rhombohedral F6MgPd (space group R-3)
functional: r2SCAN meta-GGA
crystal density: 4.236 g/cm3
average nearest-neighbor distance: 1.923 Å
a-axis length: 4.953 Å
c-axis length: 13.55 Å
mean distance between the magnesium site and the 6 closest atoms: 1.989 Å
experimental value: density 4.21 g/cm³ (LiSbF6 type, X-ray), a = 4.98 Å (powder)

hexagonal AsNV2 (space group P63/mmc)
functional: PET-OMAD-S (machine-learned potential)
elastic stiffness coefficient c44: 129.2 GPa
VRH Poisson's ratio: 0.307
polycrystalline longitudinal sound velocity: 6.766 km s⁻¹
polycrystalline transverse sound velocity: 3.571 km s⁻¹
θ_D^el: 528.0 K